DFT results

Q: What does PBE give for the (100) surface of YTaO4 in P21 (5.1 Å film)?
A: The EA is 3.84 eV.

Q: What does PBE give for a 2D sheet of Bi₃SbTe₃Se₃?
A: The EA is 4.79 eV.

Q: What does PBE give for the (100) surface of BaZrO3 in I4/mcm (6.0 Å film)?
A: The EA is 1.25 eV.

Q: What does PBE0@PBE give for ZrO₂ (010) in Pnma (3.4 Å slab)?
A: The EA is 1.65 eV.
As measured, ZrO2 (phase not stated) has an electron affinity of 2.07 eV.

Task: estimate the revPBE+D3(BJ) result for the (010) surface of BaPI in Cc (7.6 Å film) (remark: doubtful: the cells may differ in a second way, such as a distortion that only some of them made, so their differences needn't come from the stated change).
Answer: EA 3.74 eV

Q: What does rev-vdW-DF2 give for chalcopyrite AgGaS₂ (110) (12.0 Å slab)?
A: The EA is 4.57 eV.

Task: estimate the r2SCAN result for Ge₃Si (100) in P4̄m2 (13.9 Å thick hydrogen-passivated film).
Answer: EA 3.44 eV

Task: estimate the PBE result for zinc blende CdS (110) (18.5 Å slab).
Answer: EA 4.56 eV
When CdS (P63mc) is measured, the electron affinity is 4.5 eV.

Task: estimate the r2SCAN result for zinc blende SnGe (110) (6.5 Å thick hydrogen-passivated film).
Answer: EA 3.51 eV

Q: What does PBE give for MgCdZn₂O₄ (010) in Cm (8.4 Å slab)?
A: The EA is 4.48 eV.

Task: estimate the revPBE result for the (010) surface of SnGeS2 in Cm (7.8 Å film).
Answer: EA 3.59 eV

Task: estimate the r2SCAN+rVV10 result for a 2D sheet of ZrSnS₄ in P2/m (number of layers: 1).
Answer: EA 6.30 eV

Q: What does PBE give for MgZnO₂ (112̄0) in R3̄m (6.1 Å slab)?
A: The EA is 4.08 eV.

Q: What does SCAN give for Si-I (001) (12.3 Å thick hydrogen-passivated film)?
A: The EA is 3.83 eV.

Task: estimate the PBEsol result for Ga₃PAsSb (112̄0) in P3m1 (8.1 Å slab).
Answer: EA 4.08 eV

Q: What does revPBE give for the (100) surface of rutile TiO2 in P42/mnm (6.9 Å film)?
A: The EA is 5.55 eV.
In experiments on TiO2 (rutile, P42/mnm), the electron affinity is 4 eV (single crystal, vacuum-reduced n-type, derived using Au work function 4.9 eV, Au Schottky barrier height).

Q: What does PBEsol+D3(BJ) give for a thin film exposing the (110) face of InSb (around 9 Å in thickness)?
A: The EA is 3.86 eV.

Q: What does HSE06 give for a 2D sheet of Sn₂Ge₂S₄TeSe₃ (remark: doubtful)?
A: The EA is 5.67 eV.

Q: What does PBEsol give for SnGeO₄ (010) in Cmmm (13.1 Å slab)?
A: The EA is 6.50 eV.

Q: What does r2SCAN give for a 2D sheet of WSSe (remark: doubtful)?
A: The EA is 3.48 eV.

Task: estimate the LDA result for a sheet of alpha-GeSe in Pnma (1 layer).
Answer: EA 3.90 eV
Measurements on GeSe (Pnma) find an electron affinity of 4.27 eV (ionisation energy less the band gap).

Task: estimate the PBE result for AgO₄I (110) in I4̄2m (7.4 Å slab).
Answer: EA 6.29 eV

Q: What does rev-vdW-DF2 give for a 2D sheet of PbSe in Cmcm (number of layers: 3)?
A: The EA is 3.67 eV.
Experiment gives PbSe (Fm-3m) an electron affinity of 4.2 eV.

Task: estimate the PBEsol result for GaAl₄As₅ (100) in Imm2 (6.0 Å slab).
Answer: EA 5.10 eV